First-principles data

Compound  Space group  Case  Method  Remark  Average volume per atom [A^3/atom]  experiment
InGaAlSb3  C2221  -  PET-OMAD-S+D3(BJ) (machine-learned potential)  -  29.5  -
tetragonal calcium tungstate (CaWO4)  I4_1/a, no. 88  -  r²SCAN  -  13.0  volume = 13.03 Å³/atom (diffraction)
trigonal Zr3AlC2N2  P3m1, no. 156  -  r²SCAN  -  13.9  -
orthorhombic Ga4Al2Sb5As  C222, no. 21  -  r²SCAN  -  22.7  -
orthorhombic ruthenium diboride (RuB2)  Pmmn, no. 59  -  r²SCAN+D3(BJ)+SOC  -  8.9  volume = 8.97 Å³/atom (diffraction)
trigonal Pt3Ag2Cu  P-3m1, no. 164  +2% uniaxial deformation along [11-20]  EAM (force field)  -  14.6  -
orthorhombic TiTaMo6  Amm2, no. 38  -  SG4  -  15.6  -
rhombohedral YFeB2O6  R-3, no. 148  -  PBEsol  not the ground state  10.3  -
orthorhombic In6PSb5  C222, no. 21  -  Hartree-Fock  -  34.5  -
orthorhombic CuGaSn  Fmmm, no. 69  -  PET-OMat-S (machine-learned potential)  -  18.5  -
hexagonal HfNiP  P-6m2, no. 187  (0001) plane strained biaxially by -2.4%  r²SCAN+SOC  -  13.9  -
tetragonal Pt8Ag  I4/mmm, no. 139  -  vdW-DF3-opt1  -  15.4  -